{"formula": "HfTa2W2Cr", "sg": "C2/m", "xc": "PBEsol", "mass per unit volume [g/cm³]": 15.82, "average nearest-neighbour interatomic distance [angstrom]": 2.698, "lattice parameter along the a axis [angstrom]": 8.756, "cell length b [angstrom]": 5.252, "unit-cell edge length c [angstrom]": 5.161, "interaxial angle β in the conventional cell [°]": 121.9}
{"formula": "CdZnSi2O6", "sg": "R3", "xc": "PBE", "mass per unit volume [g/cm³]": 5.135, "average nearest-neighbour interatomic distance [angstrom]": 1.859, "lattice parameter along the a axis [angstrom]": 4.890, "unit-cell edge length c [angstrom]": 15.45, "mean Si-site bond distance (CN = 6) [angstrom]": 1.826}
{"formula": "B2 nickel monoaluminide", "xc": "PBEsol", "mass per unit volume [g/cm³]": 6.071, "average nearest-neighbour interatomic distance [angstrom]": 2.478, "lattice parameter along the a axis [angstrom]": 2.862, "mean Ni-site bond distance (CN = 8) [angstrom]": 2.478, "experimental value": "density = 5.9 g/cm³ (B2), a = 2.887 Å (298 K)"}
{"formula": "BNbO4", "sg": "Cmmm", "xc": "rev-vdW-DF2", "mass per unit volume [g/cm³]": 4.877, "average nearest-neighbour interatomic distance [angstrom]": 1.606, "lattice parameter along the a axis [angstrom]": 5.030, "cell length b [angstrom]": 6.330, "unit-cell edge length c [angstrom]": 3.587, "mean Nb-site bond distance (CN = 6) [angstrom]": 2.060, "experimental value": "BNbO4 (zircon type, I41/amd): density = 5.27 g/cm³ (X-ray density)"}
{"formula": "Rb2Pd3S4", "sg": "Fmmm", "xc": "PBEsol", "mass per unit volume [g/cm³]": 4.709, "average nearest-neighbour interatomic distance [angstrom]": 2.600, "lattice parameter along the a axis [angstrom]": 6.232, "cell length b [angstrom]": 10.54, "unit-cell edge length c [angstrom]": 13.28, "mean Pd-site bond distance (CN = 4) [angstrom]": 2.342}
{"formula": "villiaumite (sodium fluoride)", "case": "-2% [110] uniaxial strain", "xc": "PBE", "mass per unit volume [g/cm³]": 2.723, "average nearest-neighbour interatomic distance [angstrom]": 2.332, "smallest first-neighbour distance of sodium [angstrom]": 2.332, "largest Na–ligand distance in the first coordination shell [angstrom]": 2.355, "mean strain normal to the load axis [%]": 0.492, "experimental value": "unstrained NaF (rock salt, Fm-3m): density = 2.804 g/cm³ (X-ray density)"}
{"formula": "NbRe3S4Te4", "sg": "R3m", "xc": "r2SCAN", "mass per unit volume [g/cm³]": 7.953, "average nearest-neighbour interatomic distance [angstrom]": 2.497, "lattice parameter along the a axis [angstrom]": 7.085, "unit-cell edge length c [angstrom]": 18.59, "mean Nb-site bond distance (CN = 3) [angstrom]": 2.371}
{"formula": "SnC6", "sg": "P6/mmm", "xc": "PBE", "mass per unit volume [g/cm³]": 2.627, "average nearest-neighbour interatomic distance [angstrom]": 1.801, "lattice parameter along the a axis [angstrom]": 4.247, "unit-cell edge length c [angstrom]": 7.720, "mean Sn-site bond distance (CN = 30) [angstrom]": 4.409}
{"formula": "CsSnF3", "sg": "Pm-3m", "xc": "PBEsol", "mass per unit volume [g/cm³]": 4.884, "average nearest-neighbour interatomic distance [angstrom]": 2.554, "lattice parameter along the a axis [angstrom]": 4.717, "mean Sn-site bond distance (CN = 6) [angstrom]": 2.358}
{"formula": "CsTlF3", "sg": "Fm-3m", "case": "under biaxial strain of +0.8% in the (110) plane", "xc": "PBE", "mass per unit volume [g/cm³]": 5.636, "average nearest-neighbour interatomic distance [angstrom]": 2.494, "smallest first-neighbour distance of fluorine [angstrom]": 2.203, "largest F–ligand distance in the first coordination shell [angstrom]": 2.211, "out-of-plane strain normal to (110) [%]": -0.855}
{"formula": "ZrGe3O8", "sg": "P2/c", "case": "P2/c ordering, 25% unlike pairs", "xc": "PBEsol", "mass per unit volume [g/cm³]": 5.302, "average nearest-neighbour interatomic distance [angstrom]": 1.915, "lattice parameter along the a axis [angstrom]": 5.349, "cell length b [angstrom]": 10.78, "unit-cell edge length c [angstrom]": 5.430, "interaxial angle β in the conventional cell [°]": 119.0}
{"formula": "Cu3Fe", "sg": "Fm-3m", "xc": "PBE", "mass per unit volume [g/cm³]": 8.399, "average nearest-neighbour interatomic distance [angstrom]": 2.511, "lattice parameter along the a axis [angstrom]": 5.798, "mean Cu-site bond distance (CN = 8) [angstrom]": 2.511}
{"formula": "WRe", "sg": "Cmmm", "case": "at 16 GPa", "xc": "PBE", "mass per unit volume [g/cm³]": 20.64, "average nearest-neighbour interatomic distance [angstrom]": 2.679, "shortest W–X distance (X any atom) [angstrom]": 2.679}
{"formula": "BaPb", "sg": "Cmcm", "xc": "PBEsol", "mass per unit volume [g/cm³]": 7.107, "average nearest-neighbour interatomic distance [angstrom]": 3.374, "lattice parameter along the a axis [angstrom]": 5.305, "cell length b [angstrom]": 12.68, "unit-cell edge length c [angstrom]": 4.785, "mean Pb-site bond distance (CN = 2) [angstrom]": 3.106, "experimental value": "a = 5.29, b = 12.6, c = 4.78 Å (on the paper's own axes)"}
{"formula": "Pb5C3Ge2", "sg": "Imm2", "xc": "PBE", "mass per unit volume [g/cm³]": 8.360, "average nearest-neighbour interatomic distance [angstrom]": 2.412, "lattice parameter along the a axis [angstrom]": 3.997, "cell length b [angstrom]": 20.98, "unit-cell edge length c [angstrom]": 5.767, "average first-shell bond length around the Pb site [angstrom]": 2.373}
{"formula": "Al3NAsSb", "sg": "P3m1", "xc": "PBEsol", "mass per unit volume [g/cm³]": 4.037, "average nearest-neighbour interatomic distance [angstrom]": 2.234, "lattice parameter along the a axis [angstrom]": 3.790, "unit-cell edge length c [angstrom]": 19.28}